Computed values

RbAlSiTe4 (Ama2); DD-r²SCANH with spin-orbit coupling; calculated band gap 2.29 eV
Zr4RhCu (I422); r2SCAN; calculated band gap 0.00 eV
SnCl3F (P6_3/m); HSE06; calculated band gap 4.31 eV
BaPbSn2O6 (Imm2); an optimally tuned hybrid with spin-orbit coupling; calculated band gap 2.99 eV
Y2NiAs2 (P6_3/mmc); r2SCAN; calculated band gap 0.00 eV
Sr5Cd2Se7 (C2/m); HSE06; calculated band gap 2.66 eV
Na3NbO4 (R3m); r2SCAN; calculated band gap 5.03 eV
Tl2CdAs2Te5 (R3m); r²SCANh; calculated band gap 0.71 eV
TeO2 (Pnma); HSE06; calculated band gap 4.25 eV; vs experiment: TeO2 (P41212): optical gap = 3.5 eV
NaNdTi2O6 (P-1); r2SCAN (remark: 4f levels left out); calculated band gap 2.79 eV
TiGeO4 (I4_1md); HSE06; calculated band gap 3.16 eV
BaHgSe2 (Cmc2_1); HSE06; calculated band gap 1.61 eV; vs experiment: BaHgSe2 (Pmc21): band gap = 1.56 eV (optical diffuse reflectance spectroscopy)
NiPd2Te6 (P-31m); r²SCAN+rVV10; calculated band gap 0.00 eV
ReAlSi (I4mm); HSE06; calculated band gap 0.79 eV
NaAgSe (Pnma); HSE06; calculated band gap 0.83 eV
BiCuW2O8 (P-1); HSE06; calculated band gap 2.56 eV; vs experiment: smallest direct gap = 1.97 eV (triclinic, powder, steady-state photoluminescence)
Tl3TaS4 (I-43m); HSE06; calculated band gap 3.27 eV; vs experiment: band gap = 2.6 eV
MgBe4S5 (I-4); HSE06; calculated band gap 4.24 eV
epsilon-VO(PO4) (Cc); HSE06; calculated band gap 3.31 eV
SrAl2H2 (P-3m1); HSE06; calculated band gap 0.00 eV
PtInAl (F-43m); r2SCAN; calculated band gap 0.00 eV
BaCuSi2As3 (P-62m); r2SCAN; calculated band gap 0.71 eV
PbInCl3 (R3c); HSE06; calculated band gap 3.27 eV
Na2TlAlS4 (I-4); HSE06; calculated band gap 3.06 eV